{"compound": "NiMnAl2", "space_group": "P4/mmm, #123", "method": "DFT-PBE", "volume [Å³/atom]": 12.6}
{"compound": "AuSbS2", "space_group": "C2/m, #12", "system": "4 GPa", "method": "MACE-MPA-0 (machine-learned potential)", "remark": "doubtful", "volume [Å³/atom]": 20.0}
{"compound": "Zn5SSe2Te2", "space_group": "Imm2, #44", "method": "CHGNet 0.3.0 (machine-learned potential)", "volume [Å³/atom]": 25.3}
{"compound": "Al5P4As", "space_group": "Imm2, #44", "method": "SevenNet-l3i5 (machine-learned potential)", "volume [Å³/atom]": 21.3}
{"compound": "rock-salt ScSe", "space_group": "Fm-3m, #225", "method": "DFT-PBEsol", "volume [Å³/atom]": 19.6, "expt.": "volume = 20.09 Å³/atom (diffraction)"}
{"compound": "Ag3Sb", "space_group": "Pmm2, #25", "method": "DFT-PBEsol", "volume [Å³/atom]": 18.9, "expt.": "volume = 18.93 Å³/atom (diffraction)"}
{"compound": "Pb2ZrTiO6", "space_group": "I4mm", "method": "SevenNet-0 (machine-learned potential)", "volume [Å³/atom]": 14.2}
{"compound": "MgNaAs", "space_group": "P4/nmm, #129", "system": "under uniaxial strain of -0.5% in the [100] direction", "method": "DFT-r2SCAN", "volume [Å³/atom]": 22.8, "expt.": "unstrained MgNaAs (P4/nmm): volume = 23.18 Å³/atom (diffraction)"}
{"compound": "AgMo3", "space_group": "P2/m, #10", "system": "under uniaxial strain of -1.5% in the [100] direction", "method": "RPBE", "volume [Å³/atom]": 16.4}
{"compound": "C14 Mn2Ti", "system": "ε_biax = -2% in the (0001) plane", "method": "DFT (LDA)", "volume [Å³/atom]": 11.6, "expt.": "unstrained Mn2Ti (P63/mmc): volume = 13.38 Å³/atom (diffraction)"}
{"compound": "Ge3Hf3N8", "space_group": "Cc, #9", "method": "DFT-r2SCAN", "volume [Å³/atom]": 14.5}
{"compound": "Ga3AlN4", "space_group": "Cm, #8", "method": "DFT (LDA)", "volume [Å³/atom]": 10.9}
{"compound": "Li8GeO6", "space_group": "R-3, #148", "method": "DFT-PBEsol", "volume [Å³/atom]": 8.0, "expt.": "Li8GeO6 (P63cm): volume = 9.37 Å³/atom (diffraction)"}
{"compound": "ZnAgH2", "space_group": "P4/mmm, #123", "method": "DFT-r2SCAN", "volume [Å³/atom]": 11.5}
{"compound": "Sn2ScKO6", "space_group": "Pmm2, #25", "system": "ε_biax = -0.75% in the (010) plane", "method": "DFT-PBE", "volume [Å³/atom]": 13.9}
{"compound": "Ag3AsS3", "space_group": "R3c, #161", "system": "ε_biax = -1.2% in the (0001) plane", "method": "DFT-r2SCAN", "volume [Å³/atom]": 21.6, "expt.": "unstrained Ag3AsS3 (R3c): volume = 20.83 Å³/atom (35 K, diffraction)"}
{"compound": "AlRhLi2", "space_group": "F-43m, #216", "method": "DFT-PBEsol", "volume [Å³/atom]": 13.3, "expt.": "volume = 13.57 Å³/atom (diffraction)"}
{"compound": "GaLuO3", "space_group": "C2/m, #12", "method": "SevenNet-0 (machine-learned potential)", "volume [Å³/atom]": 13.2}
{"compound": "In2AlN3", "space_group": "P3m1", "method": "SevenNet-l3i5+D3(BJ) (machine-learned potential)", "volume [Å³/atom]": 13.9}
{"compound": "YCs2AsSe", "space_group": "P-6m2, #187", "system": "ε_biax = +1% in the (0001) plane", "method": "DFT (LDA)", "volume [Å³/atom]": 39.9}
{"compound": "NiMoWTi", "space_group": "F-43m, #216", "method": "EAM (force field)", "volume [Å³/atom]": 15.3}
{"compound": "Zn2Ge2AsP3", "space_group": "C2, #5", "method": "DFT-PBE", "volume [Å³/atom]": 21.2}
{"compound": "delta′-NbN", "space_group": "P63/mmc", "system": "-1% biaxial strain in the (10-10) plane", "method": "PET-OMAD-S (machine-learned potential)", "volume [Å³/atom]": 10.3, "expt.": "unstrained NbN (P63/mmc): volume = 10.55 Å³/atom (diffraction)"}
{"compound": "cubic ZrBaO3", "method": "CHGNet 0.3.0 (machine-learned potential)", "volume [Å³/atom]": 15.4, "expt.": "volume = 14.73 Å³/atom (diffraction)"}